First-principles data

Q: What does PET-OMAD-S+D3(BJ) (machine-learned potential) give for Si2GeO6 (C222, #21)?
A: The average volume per atom is 15 A^3/atom.

Task: estimate the PBE+D3(BJ) result for CuGaO2 (copper(I) gallium oxide) (P3m1, #156) (-1% biaxial strain in the (0001) plane).
Answer: average volume per atom 12 A^3/atom
When unstrained CuGaO2 (R-3m) is measured, the volume is 11.32 Å³/atom (diffraction).

Task: estimate the GGA-PBE result for MgTi2Co2 (P4/mbm, #127).
Answer: average volume per atom 15 A^3/atom

Task: estimate the PBE+U result for BaPbTi2O6 (Pmm2).
Answer: average volume per atom 13 A^3/atom

Task: estimate the GGA-PBEsol result for InGaN2 (P3m1, #156) (-2% biaxial strain in the (0001) plane).
Answer: average volume per atom 13 A^3/atom

Q: What does GGA-PBE give for C15 MgZn2 (Fd-3m, #227) (-1% biaxial strain in the (001) plane)?
A: The average volume per atom is 16 A^3/atom.
As measured, unstrained MgZn2 (P63/mmc) has a volume of 16.23 Å³/atom (diffraction).

Task: estimate the GGA-PBEsol result for cubic perovskite SrNbO3 (Pm-3m, #221) (-0.75% biaxial strain in the (001) plane).
Answer: average volume per atom 13 A^3/atom
In experiments on unstrained SrNbO3 (Pnma), the volume is 13.07 Å³/atom (diffraction).

Q: What does SevenNet-0 (machine-learned potential) give for HgZnS2 (P3m1, #156)?
A: The average volume per atom is 23 A^3/atom.

Task: estimate the r²SCAN result for NiSi2 (Fm-3m) (at 1.5 GPa).
Answer: average volume per atom 13 A^3/atom
Measurements on NiSi2 (Fm-3m) at ambient pressure find a volume of 13.17 Å³/atom (diffraction).

Task: estimate the PET-OMAD-S (machine-learned potential) result for double perovskite barium yttrium niobate.
Answer: average volume per atom 15 A^3/atom
Experimentally, it has a volume of 14.99 Å³/atom (diffraction).

Task: estimate the MACE-MPA-0 (machine-learned potential) result for ZnSc2GeO6 (I4/m, #87).
Answer: average volume per atom 11 A^3/atom

Q: What does AM05 give for TlCu2Br3 (Cmcm)?
A: The average volume per atom is 27 A^3/atom.

Q: What does GGA-PBE give for Na2ClBr (R-3m)?
A: The average volume per atom is 26 A^3/atom.

Task: estimate the r²SCAN result for KSnPBr2 (P-6m2, #187).
Answer: average volume per atom 32 A^3/atom

Q: What does PET-OMat-S (machine-learned potential) give for fluorite-type PtSn2?
A: The average volume per atom is 23 A^3/atom.
In experiments on it, the volume is 22.19 Å³/atom (diffraction).

Task: estimate the PET-OMat-S (machine-learned potential) result for A15 triniobium aluminide.
Answer: average volume per atom 18 A^3/atom

Q: What does PBE+D3(BJ) give for ZnO (F-43m) (+0.8% uniaxial strain along [111])?
A: The average volume per atom is 12 A^3/atom.
In experiments on unstrained ZnO (P63mc), the volume is 11.90 Å³/atom (298 K, diffraction).

Q: What does MACE-MPA-0 (machine-learned potential) give for LaGdB12 (Fm-3m, #225) (-1% uniaxial strain along [110])?
A: The average volume per atom is 10 A^3/atom.

Task: estimate the r²SCAN result for SiSn (Fm-3m).
Answer: average volume per atom 22 A^3/atom

Q: What does PBE+D3(BJ) give for In3GaSe2S2 (P3m1)?
A: The average volume per atom is 26 A^3/atom.

Task: estimate the GGA-PBEsol result for SiPbN2F2 (Cmmm, #65) (at 7.5 GPa).
Answer: average volume per atom 11 A^3/atom

Task: estimate the PET-OMAD-S (machine-learned potential) result for PbWSe4 (I41/a, #88).
Answer: average volume per atom 28 A^3/atom

Q: What does GGA-PBEsol give for K4InTaCl12 (R-3m)?
A: The average volume per atom is 28 A^3/atom.

Task: estimate the r²SCAN result for Li2ScInO4 (I-4m2, #119).
Answer: average volume per atom 11 A^3/atom